First-principles data

According to DFT-r2SCAN, calcium zirconium selenide (CaZrSe3) in Pnma, #62 (lattice parameters set to SrZrSe3 values) has a directionally averaged hole effective mass (harmonic mean) of 0.617 mₑ.
According to DFT (LDA), Ag3PTe4 in P-43m has a density of states within about 0.2 eV of the Fermi energy of 0.512 states/eV per atom.
At the BEEF-vdW level, Hf3NiO in Cmcm (on the lattice of Hf3NiN) shows a density of states within about 0.2 eV of the Fermi energy of 0.694 states/eV per atom.
At the DFT-PBEsol level, Cu4InGaAl2S8 in Amm2 (+1% uniaxial strain along [100]) shows a CBM effective mass of 0.15 mₑ.
In the lab, AlFe0.5Ni0.5 (alloy, Pm-3m) shows a formation enthalpy of -89 kJ/mol, or -0.4612 eV/atom (high-temperature direct synthesis calorimetry). According to optB86b-vdW, FeNiAl2 in P4/mmm, #123 has a formation energy per atom of -0.55 eV per atom.
At the DFT-r2SCAN level, Th2NiSnN2As2 in P-4m2, #115 shows a formation energy per atom of -1.13 eV per atom.
According to DFT-HSE06, argyrodite Li6PO5Cl has an optical absorption threshold at 10 per micron of 8.298 eV, a 589 nm reflectivity of 5.167 %, an index of refraction at 589 nm of 1.588, a k at 589 nm of 0.000, an index of refraction at 193 nm of 1.765 and a k at 193 nm of 0.000.
According to PBEsol+D3, carbon diselenide (CSe2) in P42/mnm, #136 (+0.75% [110]/[001] shear strain) (remark: doubtful) has a directionally averaged hole effective mass (harmonic mean) of 0.936 mₑ.
At the Stillinger-Weber (force field) level, hexagonal zinc telluride in P63mc, #186 shows a lowest optical phonon frequency at Γ (imaginary shown as negative) of 58.59 1/cm.
According to DFT-PBEsol, Ag2In2Te3Se in Pc has a mean atomic volume of 31.3 Å³/atom.
According to DFT-PBEsol, Sc2LiCu2 in I4/mmm, #139 has a bulk modulus B of 56 GPa.
At the DFT-HSE06 level, Pb3SnS4 in C2/c, #15 shows a formation energy per atom of -0.49 eV per atom.